{"compound": "BaSiO3", "space_group": "R-3m", "system": "-1.5% biaxial strain in the (0001) plane", "method": "HSE03", "computed min. direct gap [eV]": 5.774}
{"compound": "Cu2Ga2Sn", "space_group": "P-3m1", "system": "on the lattice of Rh2Ga2Sn", "method": "HSE12", "DOS within ~0.2 eV of E_F [states/eV per atom]": 0.247}
{"compound": "Pd4CoIr7", "space_group": "C2", "method": "HSE06", "remark": "doubtful: it includes the strain energy of another functional's geometry", "formation energy from the elements [eV atom⁻¹]": 0.07}
{"compound": "CaMgW4O10", "space_group": "Amm2", "system": "lattice fixed to that of CaMgV4O10", "method": "PBEsol", "DOS within ~0.4 eV of E_F [states/eV per atom]": 0.240}
{"compound": "In6GaN7", "space_group": "R3", "system": "uniaxially strained by -2.4% along [1-100]", "method": "PET-OMat-S (machine-learned potential)", "E_strain [meV per atom]": 4.700, "uniaxial normal stress (compression negative) [GPa]": -4.027}
{"compound": "Ba2Ni2Al", "space_group": "Immm", "method": "r²SCAN", "formation energy from the elements [eV atom⁻¹]": -0.10}
{"compound": "α-Si3N4", "space_group": "P31c", "experimental value": "Si3N4 (amorphous): electron mass 0.5 m_e (film, approximate value)", "method": "r²SCAN", "effective mass of electrons [m_0]": 0.69}
{"compound": "corundum-type V2O3", "experimental value": "ordered moment 1.2 μB (for V)", "method": "SCAN", "DOS within ~0.2 eV of E_F [states/eV per atom]": 0.405, "spin polarization near the Fermi level [%]": 100, "highest spin moment of any atom [Bohr magnetons]": 1.889}
{"compound": "CoPd2PtNi4", "space_group": "P4/mmm", "method": "SevenNet-l3i5 (machine-learned potential)", "lowest zone-centre optic mode frequency (negative when imaginary) [cm^-1]": 78.55}
{"compound": "LuClAt2", "space_group": "R3m", "method": "PET-MAD-S 1.6+D3(BJ) (machine-learned potential)", "remark": "without LO-TO splitting", "highest Γ-point phonon frequency [cm^-1]": 272}
{"compound": "Y6CP2S3", "space_group": "C2/m", "method": "vdW-DF-C09", "remark": "doubtful: it includes the strain energy of another functional's geometry", "formation energy from the elements [eV atom⁻¹]": -1.92}
{"compound": "SrPbSe2", "space_group": "P4/mmm", "method": "r²SCAN", "formation energy from the elements [eV atom⁻¹]": -1.53}
{"compound": "litharge (PbO)", "system": "uniaxially strained by -2% along [100]", "experimental value": "unstrained PbO (P4/nmm): volume 19.64 Å³/atom (2 K, diffraction)", "method": "LDA", "atomic volume [Å3/atom]": 19.0}
{"compound": "Li3UO4", "space_group": "I4/mmm", "method": "PBEsol+U", "highest spin moment of any atom [Bohr magnetons]": 0.806}
{"compound": "LaNi3PtIn6", "space_group": "Amm2", "method": "r2SCAN+rVV10", "formation energy from the elements [eV atom⁻¹]": -0.41}
{"compound": "CsRbLi2SnO4", "space_group": "P-1", "method": "PBEsol", "remark": "doubtful", "directionally averaged hole effective mass (harmonic mean) [m_0]": 5.159}